Calculations on GeSi3 in #160 ((0001) plane strained biaxially by -0.75%) with HSE06@PBE yield a calculated band gap of 1.0 eV. With HSEsol, we obtain for VOF3 in P-421m a calculated smallest direct gap of 5.135 eV. With PBE+D3, we obtain for Li2SrSnS4 in #121 (under 1 GPa) a calculated band gap of 2.5 eV. Experimentally, Li2SrSnS4 (I-42m) at ambient pressure has an optical gap of 3.1 eV (at an unstated temperature, from the absorption edge). Calculations on BaCaSb4 in #6 ((001) plane strained biaxially by -0.8%) with DFT-PBE yield a volume of 33 Å³/atom. With DFT-PBEsol, we obtain for Sr2Ag2AsSb in #187 an energy of formation of -0.8 eV/atom. Calculations on ZrCuSi2 in #129 ((001) plane strained biaxially by -2%) with DFT-PBE yield a volume of 15 Å³/atom. Calculations on Mg2PCl in #156 with DFT-PBE yield a density of 2.169 g/cm³, a mean distance to the nearest neighbour of 2.514 Å, a lattice constant a of 3.951 Å, a lattice constant c of 6.514 Å and a mean distance from the Cl site to its 4 nearest neighbours of 2.742 Å. Calculations on TiZrO4 in #115 with DFT-PBEsol yield an energy of formation of -3.2 eV/atom. Experiment gives TiZrO4 (Pbcn) a formation enthalpy of -2024.1 kJ/mol (298 K). Calculations on LiScF4 (lithium scandium tetrafluoride) in #166 with rev-vdW-DF2 (remark: doubtful: it includes the strain energy of another functional's geometry) yield an energy of formation of -3.6 eV/atom. Calculations on Sc3C2I in P-3m1 with SevenNet-0 (machine-learned potential) (remark: without LO-TO splitting) yield a top optical phonon of 504 cm-1. Calculations on TaNiAl2 in #139 with EAM (force field) (remark: doubtful: it relaxed to a cell whose proportions differ from the given one's by over 8%) yield a lowest optical phonon at the zone centre (negative if imaginary) of 126.6 cm⁻¹. With TPSS, we obtain for Au in Fm-3m a bulk modulus of 165 GPa. Experiment gives it a bulk modulus of 167 GPa (fcc, 298 K). Calculations on GaAlN2 in #8 ([010] axis strained uniaxially by +0.5%) with DFT (LDA) yield a calculated smallest direct gap of 3.100 eV. Calculations on NbCu5 in #167 with RPBE yield a density of states within about 0.4 eV of the Fermi level of 0.575 states/eV per atom. With DFT-PBEsol, we obtain for SnSi3O8 in #115 an energy of formation of -2.4 eV/atom. With GFN1-xTB (tight binding), we obtain for In5AlP6 in #115 a shear modulus (Hill average) of 26.71 GPa, a Young's modulus (Hill average) of 70.97 GPa, an elastic constant C11 of 110.4 GPa, an elastic constant C12 of 41.65 GPa, an elastic constant C13 of 57.25 GPa and an elastic constant C33 of 88.83 GPa. With DFT-PBE, we obtain for Al2Rh in P4/mmm (+4.5% shear strain between [100] and [001]) (remark: without LO-TO splitting) a top optical phonon of 366 cm-1. With DFT-PBEsol, we obtain for Hf2VTiO8 in #21 a net moment of 0.1 μB/atom. Calculations on Mg3Ir in #194 with PET-OMat-S (machine-learned potential) yield a volume of 19 Å³/atom. As measured, it has a volume of 18.43 Å³/atom (diffraction). With DFT-PBE, we obtain for a nanosheet of TaWS4 (+4.5% uniaxial strain along the shortest lattice vector) a transverse strain in the plane of -1.230 %. Calculations on ScSbSe3 in #160 with DFT (LDA) (remark: without LO-TO splitting) yield a top optical phonon of 273 cm-1. Calculations on SnSb2Te4 in #119 with DFT-PBEsol yield a lattice constant a of 6.115 Å, a lattice constant c of 12.19 Å, a density of 6.355 g/cm³, a mean distance to the nearest neighbour of 3.040 Å, a shortest distance from Te to its first shell of neighbours of 3.018 Å and a longest distance from Te to its first shell of neighbours of 3.078 Å. Experiment gives SnSb2Te4 (trigonal, R-3m) a density of 6.493 g/cm³ (calculated from lattice parameters). Calculations on YCo4Ga8 in I4/mmm with DFT-PBE yield a volume of 14 Å³/atom. With rev-vdW-DF2, we obtain for CdSn2GeO4 in #8 (remark: doubtful) a hole mass (harmonic mean over directions) of 1.658 m_e. With DFT-PBE, we obtain for MnBr2 (manganous bromide) in #12 (under +3% shear between [010] and [001]) a largest spin moment on one atom of 4.287 μB. In the lab, unstrained MnBr2 (CdI2 type, P-3m1) shows an ordered moment of 5 μB (for Mn). With SevenNet-l3i5 (machine-learned potential), we obtain for SnSi4C5 in #156 ((0001) plane strained biaxially by +1.5%) an energy relative to the unstrained cell of 7.615 meV/atom and a mean in-plane stress, positive in tension of 6.850 GPa. With PET-MAD-S 1.6 (machine-learned potential), we obtain for TiO2 in Fm-3m (on the lattice of HfO2) an elastic constant C11 of 420.7 GPa, an elastic constant C12 of -11.53 GPa and an elastic constant C44 of -2.25 GPa. With DFT-HSE06, we obtain for hexagonal Na3P in P63/mmc a calculated band gap of 1.0 eV. Calculations on La3Pt3As4 in I-43d with DFT-r2SCAN yield a calculated band gap of 0.0 eV. Calculations on CdI2-type MgI2 in P-3m1 with SevenNet-0+D3(BJ) (machine-learned potential) yield a bulk modulus of 16 GPa. Calculations on InAl2As2Bi in P3m1 with DFT (LDA) (remark: without LO-TO splitting) yield a top optical phonon of 337 cm-1. With DFT (LDA), we obtain for Pb2NbZrO6 in #123 a density of states within about 0.2 eV of the Fermi level of 0.373 states/eV per atom.